B3LYP gives monoclinic KClO3 (space group P21/m) a calculated minimum direct energy gap of 7.55 eV. As measured, it has a band gap of 8.0 eV (reflection and photoemission yield spectra).
PBE0 gives orthorhombic aluminium tungstate a calculated minimum direct energy gap of 7.03 eV.
HSEsol predicts that beta-uranyl oxide (space group P21, #4) has a calculated minimum direct energy gap of 3.37 eV. As measured, UO3 (P21) has a band gap of 2.17 eV (experimental value quoted from Idriss).
r2SCAN+D3 predicts that B2 IrZr has a cell volume per atom of 17.6 Å3/atom. Experiment gives IrZr (Pm-3m) a volume of 18.26 Å³/atom (diffraction).
HSE06, corrected for spin-orbit coupling gives Ag5S4Sb (space group Cmc21, #36) a calculated minimum direct energy gap of 1.58 eV. In experiments on it, the band gap is 1.6 eV (stephanite).
BEEF-vdW gives A15 IrTi3 an E_f of -0.55 eV per atom.
vdW-DF-cx predicts that Mn2Ti (space group P63/mmc, #194) has a Ti spin moment of 0.00 μB and a Mn spin moment of 0.00 μB.
DFT-HSE06 gives La10OSe14 (space group I41/acd, #142) (after r2SCAN+rVV10 structural relaxation) a calculated minimum direct energy gap of 2.32 eV.